First-principles data

SrMoWS6 in C2/c
functional: DFT (PBEsol)
calculated band gap: 0.46 eV

V2Al5Fe in Cmmm
functional: DFT (PBEsol)
N(E) within ~0.2 eV of EF: 0.650 states/eV per atom
spin polarization near the Fermi level: -9.22 %
maximum atom-resolved spin moment: 2.479 μB

Ti5Ta4Pt in P4/mmm
functional: MACE-MPA-0 (machine-learned potential)
remark: without LO-TO splitting
maximum zone-center phonon frequency (no LO-TO splitting): 242 cm-1

Y3Pt2Ni3 in P-62m
functional: DFT-LDA
calculated band gap: 0.00 eV

Bi2SO5 in P1
functional: mBJ
electron band mass: 1.11 mₑ

Hf3VS2Se6 in P3m1
functional: MGGAC
N(E) within ~0.4 eV of EF: 0.217 states/eV per atom
spin polarization near the Fermi level: 65.76 %
maximum atom-resolved spin moment: 1.528 μB

ZnSnSeTe in P3m1
functional: r2SCAN+rVV10
heat of formation: -0.38 eV atom⁻¹

Cd6S5Te in C2
functional: HSE06@PBE
calculated band gap: 1.65 eV

Nb3C2 in Cmcm
functional: SevenNet-l3i5 (machine-learned potential)
V/N: 12.8 A^3/atom

Ba2Au5BiSb2 in P-4m2
functional: vdW-DF3-opt2
calculated band gap: 0.00 eV

Sc3Ga2Al3P8 in Cmm2, -0.8% biaxial strain in the (001) plane
functional: PET-MAD-S 1.6 (machine-learned potential)
ΔE vs. the undeformed cell: 0.902 meV atom⁻¹
half-trace of the in-plane stress tensor (compression negative): -0.788 GPa

ordered Zr0.5Ti0.5GeSe in P4mm
functional: r2SCAN meta-GGA
Hill shear modulus: 72.83 GPa
aggregate Young's modulus Y (VRH): 178.8 GPa
C11: 210.9 GPa
C12: 65.07 GPa
C13: 69.19 GPa
C33: 163.1 GPa

Bi4SiSe8 in F-43m
functional: r2SCAN meta-GGA
hole conductivity effective mass (directional harmonic mean): 0.666 mₑ

LaHfPO6 in P312
functional: r2SCAN meta-GGA
crystal density: 6.508 g/cm3
mean nearest-neighbour (NN) spacing: 1.844 Å
unit-cell edge length a: 5.081 Å
c-axis length: 5.073 Å
average distance from the P site to its 6 nearest neighbors: 1.727 Å

MgAgZn2Te4 in Ama2
functional: r2SCAN+SOC
N(E) within ~0.4 eV of EF: 0.371 states/eV per atom

C4Cl4S3 in P-1, 1.5 GPa
functional: HSE06+D3(BJ)
V/N: 18.7 A^3/atom
lab value: C4Cl4S3 (P-1) at ambient pressure: volume = 21.18 Å³/atom (180 K, diffraction)

MoCo4Ga3 in I4/mmm
functional: WC
net magnetic moment μ: 0.39 μ_B/atom

ScIn2SiS2 in C2/c
functional: r2SCAN meta-GGA
shortest In–neighbor distance in the first coordination shell: 2.718 Å
largest In–ligand distance in the first coordination shell: 3.202 Å

scandium thiophosphate (ScPS4) in P-1, biaxially strained by -2.25% in the (001) plane, cell otherwise fixed
functional: rMS-RPBEl
electron band mass: 0.97 mₑ

Cs2TlCl5 in I4mm, +0.75% uniaxial strain along [110]
functional: HSE06 hybrid DFT
unit-cell edge length a: 7.927 Å
c-axis length: 9.845 Å
crystal density: 3.476 g/cm3
mean nearest-neighbour (NN) spacing: 2.801 Å
shortest Cl–neighbor distance in the first coordination shell: 2.455 Å
largest Cl–ligand distance in the first coordination shell: 2.555 Å

Bi2OS2 in P4/nmm
functional: vdW-DF-C09
V/N: 21.8 A^3/atom

carbon dioxide phase III, (010) biaxial strain, ε = +1.5%
functional: r2SCAN+D3(BJ)
lowest zone-center optical phonon frequency (negative if imaginary): 53.87 cm-1

ordered Ca0.5Sr0.5PTe1.5Se1.5 in P1
functional: TASK
calculated direct band gap: 2.761 eV

Fe8Co4GaGe3 in P-43m
functional: r2SCAN-L
remark: doubtful: it includes the strain energy of another functional's geometry
heat of formation: -0.14 eV atom⁻¹